Calculated properties

Formula, Space group, System, experiment, Theory, Remark, Result
TiMoN, I41md, -, -, GGA-PBEsol, -, "near-Fermi-level density of states (DOS, window half-width ≈ 0.2 eV) 0.827 states/eV per atom; Hill shear modulus 87.32 GPa; VRH Young's modulus 227.2 GPa; elastic tensor component C11 444.1 GPa; elastic tensor component C12 217.9 GPa; elastic tensor component C13 132.1 GPa"
TiWRuC, P6̄m2, -, -, LAK, -, "near-Fermi-level density of states (DOS, window half-width ≈ 0.2 eV) 0.469 states/eV per atom"
niobium metal (Nb), Im3̄m, -, "plasma energy = 7.21 eV (from infrared Drude fit, optical), product of resistivity and mean free path = 3.7 10⁻¹⁶ Ω m² (the empirical constant of Goodman and Kuhn)", GGA-PBEsol, -, "near-Fermi-level density of states (DOS, window half-width ≈ 0.2 eV) 1.473 states/eV per atom; ⟨v_F⟩ 5.758 10⁵ m/s; Drude plasma energy ħω_p averaged over directions 9.417 eV; orientationally averaged ρλ figure of merit 3.841 10⁻¹⁶ Ω m²"
alpha-Zr, P63/mmc, -, -, LDA, -, "near-Fermi-level density of states (DOS, window half-width ≈ 0.2 eV) 1.038 states/eV per atom; ⟨v_F⟩ 3.337 10⁵ m/s"
ZrSb, Fm3̄m, -, -, LDA, -, "near-Fermi-level density of states (DOS, window half-width ≈ 0.2 eV) 0.624 states/eV per atom; ⟨v_F⟩ 6.136 10⁵ m/s"
hcp scandium, P6₃/mmc, -, -, LDA, -, "near-Fermi-level density of states (DOS, window half-width ≈ 0.2 eV) 1.928 states/eV per atom; ⟨v_F⟩ 2.455 10⁵ m/s; Drude plasma energy ħω_p averaged over directions 3.973 eV; in-plane Drude plasma frequency 3.251 eV; Drude ħω_p (c-axis component) 5.120 eV; orientationally averaged ρλ figure of merit 8.615 10⁻¹⁶ Ω m²"
NaAg2, Fd-3m, +1% biaxial strain in the (001) plane, -, GGA-PBEsol, -, "near-Fermi-level density of states (DOS, window half-width ≈ 0.2 eV) 0.274 states/eV per atom; Drude plasma energy ħω_p averaged over directions 6.053 eV; in-plane Drude plasma frequency 6.066 eV; Drude ħω_p (c-axis component) 6.029 eV; orientationally averaged ρλ figure of merit 13.61 10⁻¹⁶ Ω m²; ab-plane ρ × λ 13.50 10⁻¹⁶ Ω m²"
L12 scandium trialuminide, Pm3̄m, -, -, r²SCAN, -, "near-Fermi-level density of states (DOS, window half-width ≈ 0.2 eV) 0.290 states/eV per atom; ⟨v_F⟩ 8.239 10⁵ m/s; Drude plasma energy ħω_p averaged over directions 5.914 eV; orientationally averaged ρλ figure of merit 13.25 10⁻¹⁶ Ω m²"
calcium subnitride (Ca₂N), R3̄m, at 1 gigapascals, Ca2N (R-3m) at ambient pressure: plasma energy = 2.78 eV (Drude-Lorentz fit to reflectivity), GGA-PBEsol, -, "near-Fermi-level density of states (DOS, window half-width ≈ 0.2 eV) 0.305 states/eV per atom; ⟨v_F⟩ 4.501 10⁵ m/s; Drude plasma energy ħω_p averaged over directions 2.696 eV; in-plane Drude plasma frequency 3.224 eV; Drude ħω_p (c-axis component) 1.005 eV; orientationally averaged ρλ figure of merit 30.72 10⁻¹⁶ Ω m²"
TaNb₂N₃, P6̄2m, -, -, GGA-PBEsol, doubtful, "near-Fermi-level density of states (DOS, window half-width ≈ 0.2 eV) 0.085 states/eV per atom"
tin monotelluride (SnTe), R3̄m, using the GeTe cell parameters, -, LDA, doubtful, "near-Fermi-level density of states (DOS, window half-width ≈ 0.2 eV) 0.135 states/eV per atom"
GeS, P-6m2, -, -, GGA-PBEsol, -, "near-Fermi-level density of states (DOS, window half-width ≈ 0.2 eV) 0.304 states/eV per atom; ⟨v_F⟩ 7.388 10⁵ m/s; Drude plasma energy ħω_p averaged over directions 5.207 eV; in-plane Drude plasma frequency 4.876 eV; Drude ħω_p (c-axis component) 5.813 eV; orientationally averaged ρλ figure of merit 16.20 10⁻¹⁶ Ω m²"
LaMg₂Ge₂, P3̄m1, -, -, GGA-PBEsol, -, "near-Fermi-level density of states (DOS, window half-width ≈ 0.2 eV) 0.544 states/eV per atom; Hill shear modulus 27.04 GPa; VRH Young's modulus 70.07 GPa; elastic tensor component C11 94.82 GPa; elastic tensor component C12 39.22 GPa; elastic tensor component C13 42.13 GPa"
IrSe2, P42/mnm, -, -, GGA-PBE, -, "near-Fermi-level density of states (DOS, window half-width ≈ 0.2 eV) 1.131 states/eV per atom"
W₃Mo₂, R3̄m, -, -, r²SCAN, -, "near-Fermi-level density of states (DOS, window half-width ≈ 0.2 eV) 0.434 states/eV per atom; Drude plasma energy ħω_p averaged over directions 7.720 eV; in-plane Drude plasma frequency 7.703 eV; Drude ħω_p (c-axis component) 7.753 eV; orientationally averaged ρλ figure of merit 7.813 10⁻¹⁶ Ω m²; ab-plane ρ × λ 7.833 10⁻¹⁶ Ω m²"
gray antimony (Sb), -, (101̄0) in-plane biaxial strain of -1%, -, r²SCAN, doubtful, "near-Fermi-level density of states (DOS, window half-width ≈ 0.2 eV) 0.060 states/eV per atom; Drude plasma energy ħω_p averaged over directions 2.079 eV; orientationally averaged ρλ figure of merit 101.8 10⁻¹⁶ Ω m²"
3C-elemental silver, -, at 5 gigapascals, Ag (Fm-3m) at ambient pressure: plasma energy = 9.2 eV (optical constants), r²SCAN, -, "near-Fermi-level density of states (DOS, window half-width ≈ 0.2 eV) 0.249 states/eV per atom; ⟨v_F⟩ 14.97 10⁵ m/s; Drude plasma energy ħω_p averaged over directions 9.519 eV; orientationally averaged ρλ figure of merit 8.274 10⁻¹⁶ Ω m²"
TaRhCo₂, P4/mmm, -, -, GGA-PBEsol, -, "near-Fermi-level density of states (DOS, window half-width ≈ 0.2 eV) 0.829 states/eV per atom; ⟨v_F⟩ 3.145 10⁵ m/s; Hill shear modulus 154.4 GPa; VRH Young's modulus 391.0 GPa; elastic tensor component C11 430.1 GPa; elastic tensor component C12 220.3 GPa"
hcp hafnium metal, -, "+4.5% shear, axes [0001] and [112̄0]", -, GGA-PBE, -, "near-Fermi-level density of states (DOS, window half-width ≈ 0.2 eV) 0.823 states/eV per atom; ⟨v_F⟩ 3.799 10⁵ m/s; strain energy E_s 8.216 meV atom⁻¹; shear stress τ 2.458 GPa"
B1 titanium monocarbide, -, -0.5% uniaxial strain parallel to [111], -, r²SCAN, -, "near-Fermi-level density of states (DOS, window half-width ≈ 0.2 eV) 0.130 states/eV per atom; Drude plasma energy ħω_p averaged over directions 3.806 eV; in-plane Drude plasma frequency 3.775 eV; Drude ħω_p (c-axis component) 3.869 eV; orientationally averaged ρλ figure of merit 23.61 10⁻¹⁶ Ω m²; ab-plane ρ × λ 24.19 10⁻¹⁶ Ω m²"
HfRuTi₂N₄, P4mm, -, -, r2SCAN+SOC, -, "near-Fermi-level density of states (DOS, window half-width ≈ 0.2 eV) 0.494 states/eV per atom"
hexagonal close-packed rhenium, -, (0001) in-plane biaxial strain of +2.4%, -, GGA-PBEsol, -, "near-Fermi-level density of states (DOS, window half-width ≈ 0.2 eV) 0.921 states/eV per atom; ⟨v_F⟩ 4.488 10⁵ m/s; Drude plasma energy ħω_p averaged over directions 7.210 eV; in-plane Drude plasma frequency 6.645 eV; Drude ħω_p (c-axis component) 8.223 eV; orientationally averaged ρλ figure of merit 5.935 10⁻¹⁶ Ω m²"
W₃Ag, Cmmm, -, -, GGA-PBE, -, "near-Fermi-level density of states (DOS, window half-width ≈ 0.2 eV) 0.649 states/eV per atom; ⟨v_F⟩ 5.094 10⁵ m/s"
CaZn₂Sb₂, P3̄m1, at 1.5 gigapascals, -, PBE+SOC, -, "near-Fermi-level density of states (DOS, window half-width ≈ 0.2 eV) 0.046 states/eV per atom"
TiNbSiGe, Cmm2, -, -, GGA-PBEsol, -, "near-Fermi-level density of states (DOS, window half-width ≈ 0.2 eV) 0.513 states/eV per atom; ⟨v_F⟩ 4.090 10⁵ m/s; Hill shear modulus 67.00 GPa; VRH Young's modulus 175.0 GPa; Drude plasma energy ħω_p averaged over directions 4.693 eV; orientationally averaged ρλ figure of merit 13.13 10⁻¹⁶ Ω m²"
Pt, Fm-3m, -, "plasma energy = 5.15 eV (fcc, optical)", r²SCAN, -, "near-Fermi-level density of states (DOS, window half-width ≈ 0.2 eV) 1.742 states/eV per atom; ⟨v_F⟩ 4.294 10⁵ m/s; Drude plasma energy ħω_p averaged over directions 8.846 eV; orientationally averaged ρλ figure of merit 3.605 10⁻¹⁶ Ω m²"
tungsten diarsenide (WAs₂), C2/m, -, -, r²SCAN, -, "near-Fermi-level density of states (DOS, window half-width ≈ 0.2 eV) 0.355 states/eV per atom"
tungsten mononitride (WN), P6₃/mmc, using the NbN cell parameters, -, vdW-DF, -, "near-Fermi-level density of states (DOS, window half-width ≈ 0.2 eV) 0.790 states/eV per atom; ⟨v_F⟩ 3.919 10⁵ m/s"
Ti2MoAl5, P4/mmm, -, -, GGA-PBEsol, "doubtful: the average over energy may be far from the value at the Fermi level itself, and can even change the other way", "near-Fermi-level density of states (DOS, window half-width ≈ 0.2 eV) 0.558 states/eV per atom"
face-centered cubic lanthanum metal, -, (001) in-plane biaxial strain of -1%, -, WC, -, "near-Fermi-level density of states (DOS, window half-width ≈ 0.2 eV) 1.749 states/eV per atom; ⟨v_F⟩ 4.777 10⁵ m/s"
HfAu₂Ga, Fm3̄m, -, -, r²SCAN, -, "near-Fermi-level density of states (DOS, window half-width ≈ 0.2 eV) 0.306 states/eV per atom; ⟨v_F⟩ 8.658 10⁵ m/s"
TiTaC2, I41/amd, -, -, GGA-PBE, -, "near-Fermi-level density of states (DOS, window half-width ≈ 0.2 eV) 0.284 states/eV per atom"